Simulation summary

At the r2SCAN level, cubic Co$_{2}$InTa (Fm$\bar{3}$m, #225) shows an a-axis length of 6.128 Å.
At the PBEsol level, Cu substituting for Ni (site 1 of 3) in Fe3CoPtNi3 (Fmmm) (16.7% Cu) shows an a-axis length of 7.092 Å, a unit cell dimension b of 7.200 Å, a unit-cell parameter c of 14.38 Å, an average of the 12 shortest interatomic distances from the doping site of 2.539 Å and a per-atom volume change ΔV/V$_{0}$ of 0.759 %.
At the r2SCAN level, La2Rh3CuGa4 (P-4m2) shows an a-axis length of 4.306 Å and a unit-cell parameter c of 10.12 Å.
According to r2SCAN, orthorhombic Ni$_{2}$Te$_{2}$Y$_{7}$ (Imm2, #44) has an a-axis length of 3.885 Å, a unit cell dimension b of 15.62 Å, a unit-cell parameter c of 9.657 Å, a theoretical density of 5.639 g/cm^3, an average nearest-neighbor distance of 2.913 Å and a mean Te–neighbor distance (7 nearest neighbors) of 3.180 Å.
At the r²SCAN+D3(BJ) level, N substituting for S (site 2 of 5) in Hf2TaS5Te (P1) (1 in 20) (remark: doubtful: the cells may differ in a second way, such as a distortion that only some of them made, so their differences needn't come from the stated change) shows an a-axis length of 3.574 Å, a unit cell dimension b of 6.209 Å, a unit-cell parameter c of 9.538 Å and a per-atom volume change ΔV/V$_{0}$ of 0.775 %.
According to r2SCAN, Bi incorporated on the Mn sublattice in trigonal Ca$_{2}$MnO$_{3}$ (P$\bar{3}$m1, #164) (1 in every 4 substituted) has an a-axis length of 3.406 Å, a unit-cell parameter c of 8.032 Å, an average of the 6 shortest interatomic distances from the doping site of 2.458 Å and a per-atom volume change ΔV/V$_{0}$ of 5.097 %.
According to r2SCAN, Zr2RuPd (P4/mmm) has an a-axis length of 3.257 Å and a unit-cell parameter c of 6.769 Å.
At the r2SCAN level, CaCu2O3 (Pmmn) shows an a-axis length of 4.074 Å, a unit cell dimension b of 10.12 Å and a unit-cell parameter c of 3.549 Å. As measured, it has a = 9.949 Å (orthorhombic buckled two-leg ladder, 10 K, Pmmn setting, neutron powder diffraction, on the paper's own axes).